1. Cu2 Se2 Sn1 Te2 Zn1 in C2, No. 5, uniaxial strain ε = +2.25% along [001]: DFT (PBEsol) electronic DOS in a window of about ±0.2 eV centered on the Fermi energy 0.084 states/eV per atom, E(ε) − E(0) 1.606 meV atom⁻¹, uniaxial stress (+ tensile, − compressive) 0.946 GPa
2. Pt1 S2 Se2 Ta1 in C2/m, No. 12: rev-vdW-DF2 V/N 21 Å3/atom
3. CoNi2Si6 in I4/mmm: MS2 electronic DOS in a window of about ±0.2 eV centered on the Fermi energy 0.140 states/eV per atom
4. Pb1 Sr1 Te4 Zn2 in P2/m, No. 10: DFT (PBEsol) V/N 28 Å3/atom
5. Cu2 O4 Y1 in I41/a, No. 88: SevenNet-0 (machine-learned potential) elastic constant C44 49.22 GPa, isotropic Poisson ratio (VRH) 0.346, longitudinal sound velocity v_l (polycrystalline) 6.099 km s⁻¹, speed of sound (shear waves, polycrystal) 2.962 km s⁻¹, elastic-constant Debye temperature T_D 442.9 K
6. Ni1 Se1 Tl1 in C2/m, No. 12: DFT (PBEsol) electronic DOS in a window of about ±0.2 eV centered on the Fermi energy 0.314 states/eV per atom
7. Pb3Zn3Se4Te2 in P3m1: DFT (PBEsol) calculated minimum vertical band gap 0.569 eV
8. MnIr2Ge in Fm-3m: DFT (PBEsol) net magnetization 1.2 μB/atom
9. P1 Pd2 Sn1 Sr1 in I4mm, No. 107, constrained to the SrPd2GeP lattice: r2SCAN meta-GGA calculated band gap 0.0 eV
10. stannite-type Cu2CdGeTe4, uniaxial strain ε = -1% along [001]: B1WC calculated minimum vertical band gap 0.671 eV
11. Ni2PdCuIn2 in P-6m2: PET-OMat-S (machine-learned potential) lowest zone-centre optic mode frequency (negative when imaginary) -69.55 cm⁻¹
12. Ga3 Si1 Sr4 in Pmm2, No. 25: optPBE-vdW V/N 31 Å3/atom
13. ordered Hf0.25Zr0.75P in P-3m1, No. 164, ordered, space group P-3m1, 20% unlike pairs: DFT (PBEsol) heat of formation -1.5 eV/atom
14. Cl6 Cs2 In1 Li1 in Fm-3m, No. 225, constrained to the Cs2LiFeCl6 lattice: DFT (PBEsol) average electron effective mass 0.49 mₑ
15. ordered HgS0.75Te0.25 in Pm, No. 6, constrained to the Cd4S3Te lattice: vdW-DF3-opt2 calculated band gap 0.0 eV
16. AgAuZnSiS4 in I-4, +2% biaxial strain in the (001) plane, other dimensions held: HSE06 hybrid DFT mean nearest-neighbor separation 2.291 angstrom, minimum first-shell coordination distance d_min of S 2.156 angstrom, first-shell S bond distance (max.) 2.586 angstrom
17. Cd5Hg2Te7 in R3m: HLE16 average electron effective mass 0.09 mₑ
18. ordered Mg0.75Zn0.25O in Pmmm, No. 47, -1% (100) biaxial strain: rigid-ion Morse (force field) V/N 9 Å3/atom
19. cubic K2SnCl6 in Fm-3m, -2.25% uniaxial strain along [110]: PET-MAD-S 1.6 (machine-learned potential) E(ε) − E(0) 1.242 meV atom⁻¹, uniaxial stress (+ tensile, − compressive) -0.708 GPa
20. C1 Cu1 N1 O1 in Cm, No. 8: DFT-LDA calculated band gap 2.3 eV
21. Ga1 Pt6 Ta1 in P4/mmm, No. 123: DFT (PBEsol) lowest zone-centre optic mode frequency (negative when imaginary) 79.14 cm⁻¹
22. Te1 Zn1 in R3m, No. 160: HSE06 hybrid DFT calculated minimum vertical band gap 2.178 eV, Hill shear modulus 23.96 GPa, modulus of elasticity (Hill average) 61.52 GPa, elastic constant C11 81.94 GPa, elastic constant C12 33.86 GPa, elastic constant C13 25.22 GPa [experiment: Te1 Zn1 (F-43m): shear modulus 23 GPa (polycrystal, 298 K), Young's modulus 61 GPa (literature aggregate value); Te1 Zn1 (zinc blende, F-43m): band gap 2.25 eV]
23. Al2 Co1 Pt1 in R3, No. 146: PBEsol+DMFT long-time d-shell moment in the paramagnet (maximum over sites) 0.334 Bohr magnetons, largest instantaneous d-shell magnetic moment 1.372 Bohr magnetons, quasiparticle mass enhancement factor m*/m_b 1.448
24. Pt in R-3m, No. 166, -2% (0001) biaxial strain: HSE06 hybrid DFT V/N 15 Å3/atom [experiment: unstrained Pt (Fm-3m): volume 15.08 Å³/atom (diffraction)]